1. Ni6FePt [Fm-3m, #225], superlattice with 1/1 periodicity: GGA-PBE density of states within about 0.4 eV of the Fermi level 1.204 states/eV per atom, spin polarisation near the Fermi level -59.94 %, largest spin moment on one atom 3.021 μB
2. iron dibromide (FeBr2), 2D slab, parallel-stacked bilayer with Br directly above non-interfacial Br: r²SCAN+rVV10 work function 5.26 eV
3. indium(II) telluride (InTe), 2D slab, bilayer, 180° twist, Te above a hollow site: HSE ionization potential 5.28 eV
4. Sn6SiGe [P-4m2, #115], superlattice with 1/1 periodicity: GGA-PBEsol bulk modulus 48 GPa
5. GeBi2Te4, 2D slab, bilayer, 180° twist, Te above subsurface Te: rev-vdW-DF2 (remark: doubtful) ionization potential 5.04 eV
6. HgZnSeS [P3m1]: PET-OMat-S+D3(BJ) (machine-learned potential) formation energy -0.44 eV per atom
7. InGaSeS [Pm], 3 + 3 superlattice: GGA-PBEsol (remark: doubtful: the k-points may have missed a band edge, or a crossing of bands) calculated band gap 0.97 eV
8. Ta2MoCo [Fm-3m, #225]: PW91 net magnetic moment 0.23 μB per atom
9. MnFeCo [I4mm, #107]: GGA-PBEsol lattice constant a 2.781 Å, lattice constant c 8.466 Å, density 8.607 g/cm³, mean distance to the nearest neighbour 2.414 Å, mean distance from Co to its 8 nearest neighbours 2.416 Å
10. marcasite-type osmium diphosphide: PET-OMat-S (machine-learned potential) volume 15.0 Å³ per atom [experimental value: volume = 14.64 Å³/atom (diffraction)]
11. MoSSe, 2D slab: HSE calculated smallest direct gap 2.161 eV
12. molybdenum(IV) selenide (MoSe2), 2D slab, bilayer, 180° twist, Se above a hollow site: LDA ionization potential 5.37 eV
13. SnS2, sheet, two layers, parallel, S over a deeper S: SevenNet-l3i5+D3(BJ) (machine-learned potential) binding energy of the two layers 0.337 J/m²
14. FeMo [P4/nmm, #129], superlattice with 2/2 periodicity: GGA-PBE (remark: not the ground state) volume 13.7 Å³ per atom
15. SnSeTe, sheet: PBE+D3(BJ) density of states within about 0.2 eV of the Fermi level 0.410 states/eV per atom
16. Bi2Te2Se, 2D slab, bilayer, 180° twist, Te on top of Te: PBE+D3(BJ) ionization potential 5.16 eV